DFT results

Compound  Space group  System  observed  Method  Remark  Result
Ag₃AuTeSe  R3  -1.6% (0001) biaxial strain  -  DFT (r2SCAN)  -  energy relative to the unstrained cell 3.339 meV/atom; mean in-plane stress, positive in tension -1.398 GPa
RbK₂P  Fm3̄m  -  -  hybrid DFT (HSE06)  -  calculated smallest direct gap 1.615 eV
Ti2B  R3m  -  -  DFT (r2SCAN)  -  density 4.448 g/cm³; mean distance to the nearest neighbour 2.302 Å; lattice constant a 2.988 Å; lattice constant c 30.87 Å; mean distance from the Ti site to its first shell of neighbours 2.747 Å
B₂NP  P4̄m2  +1.6% (001) biaxial strain  -  LAK  -  hole mass (harmonic mean over directions) 0.306 m_e; energy relative to the unstrained cell 6.758 meV/atom; mean in-plane stress, positive in tension 7.712 GPa
Mg2CdZnSe4  Cm  -  -  evGW0@r2SCAN  -  calculated band gap 3.14 eV
NiAs-type TiS  -  -  a = 3.299, c = 6.38 Å (diffraction), density 4.46 g/cm³ (hexagonal, theoretical density)  DFT (r2SCAN)  -  lattice constant a 3.268 Å; lattice constant c 6.415 Å; density 4.475 g/cm³; mean distance to the nearest neighbour 2.476 Å
ZnHfO3  R-3  -  -  r2SCAN+rVV10  -  volume 11.4 Å³/atom
LaAuGa2Al4  P4/mmm  -  -  optB86b-vdW  -  calculated band gap 0.00 eV
CdLaLuSiO₆  R3  -  -  DFT (PBEsol)  -  static dielectric constant 19.8
Hf₃ZrTi₂Au₃Cu₃  Cmm2  -  -  vdW-DF-cx  -  calculated band gap 0.00 eV
Nb3Pd  Cmmm  -  -  BEEF-vdW  doubtful  density of states within about 0.2 eV of the Fermi level 0.896 states/eV per atom
NiWO₄  P2/c  +2% (001) biaxial strain  NiWO4 (P2/c): ordered moment 2.25 μB (for Ni, by neutron diffraction, on a single crystal)  DFT (r2SCAN)  not the ground state  largest spin moment on one atom 1.688 μB; energy relative to the unstrained cell 7.465 meV/atom; mean in-plane stress, positive in tension 5.475 GPa
YScAl2N4  P2/m  -  -  DFT (r2SCAN)  -  formation energy -1.60 eV/atom
GaSb2BAs4  P3m1  -  -  DFT (r2SCAN)  -  volume 25.4 Å³/atom
ScPd₄ZnGa₂  P4/mmm  -  -  DFT (r2SCAN)  doubtful: the k-mesh, or the interpolation on it, may be too coarse  lattice constant a 4.383 Å; lattice constant c 6.272 Å
Nb4Mo  I4/m  -  -  PET-OMAD-S (machine-learned potential)  -  lowest optical phonon at the zone centre (negative if imaginary) 135.7 cm⁻¹
anatase TiO₂  -  ε_[001] = +1.6%, uniaxial  unstrained TiO2 (anatase, I41/amd): highest zone-centre phonon 639 cm⁻¹ (powder, Raman)  Buckingham (force field)  without LO-TO splitting  highest zone-center phonon 830 cm-1
Mo2GaC MAX phase  P63/mmc  -1% biaxial strain in the (0001) plane  -  r2SCAN+rVV10  -  density of states within about 0.2 eV of the Fermi level 0.513 states/eV per atom; energy relative to the unstrained cell 1.740 meV/atom; mean in-plane stress, positive in tension -2.366 GPa
BaVBiO₆  P312  -  -  r2SCAN+D3(BJ)  doubtful  hole mass (harmonic mean over directions) 2.137 m_e
MgZrPd₂  P4/mmm  -  -  PBEsol+DMFT  -  largest lasting moment of a d shell in the paramagnet 0.017 μB; largest instantaneous moment of a d shell 0.637 μB; mass enhancement of the quasiparticles 1.005
W2Co3Al  Cmmm  -2.4% biaxial strain in the (001) plane  -  DFT (r2SCAN)  -  volume 12.0 Å³/atom
PbCd₂Se₃  Imm2  -  -  DFT (PBEsol)  -  lowest optical phonon at the zone centre (negative if imaginary) 20.86 cm⁻¹; mean electronic relative permittivity 7.669; long-wavelength refractive index (mean over directions) 2.769
TlCuSe  P4/nmm  -  -  DFT-LDA  -  lowest optical phonon at the zone centre (negative if imaginary) 31.79 cm⁻¹
Ba2HFCl2  P-4m2  -  -  AM05  -  electron effective mass 0.59 m_e
Fe2Pd3Zn  P4/mmm  -  -  LDA (VWN)  -  density of states within about 0.4 eV of the Fermi level 0.686 states/eV per atom; spin polarisation near the Fermi level -56.20 %; largest spin moment on one atom 2.975 μB
Ag₂ZnSiS₄  Pc  -  -  PET-OMAD-S (machine-learned potential)  -  volume 20.2 Å³/atom
GaAl₃Sb₂As₂  Pmm2  -  -  DFT (PBEsol)  -  electron effective mass 0.08 m_e
Ga₂Al₄P₃As₃  P3m1  -  -  DFT-LDA  -  volume 21.1 Å³/atom
B₂PAs  I4̄2d  -  -  PBEsol on HSE06 bands with spin–orbit coupling  -  electron mobility at 300 K (mean over directions) 1631 cm²/(V s); electron mobility at 300 K (in the basal plane) 2219 cm²/(V s); electron mobility at 300 K (along c) 455.3 cm²/(V s); electron mobility at 300 K (in the strained plane, on average) 1337 cm²/(V s); electron mobility at 300 K (normal to the strained plane) 2219 cm²/(V s); hole mobility at 300 K (mean over directions) 1310 cm²/(V s)
SrC2  C2/m  -  SrC2 (I4/mmm): density 3.285 g/cm³ (X-ray)  DFT (r2SCAN)  -  density 3.194 g/cm³; mean distance to the nearest neighbour 1.754 Å; lattice constant a 7.617 Å; lattice constant b 4.093 Å; lattice constant c 7.815 Å; β of the conventional cell 107.7 °
CaLaPdAg  Amm2  -  -  DFT (r2SCAN)  -  formation energy -0.55 eV/atom
Rh₂FeAl  P4/mmm  -  -  DFT (PBEsol)  -  elastic constant C12 126.3 GPa; elastic constant C13 166.3 GPa; elastic constant C33 314.7 GPa; elastic constant C44 125.2 GPa; largest spin moment on one atom 3.120 μB; Poisson's ratio (Hill average) 0.304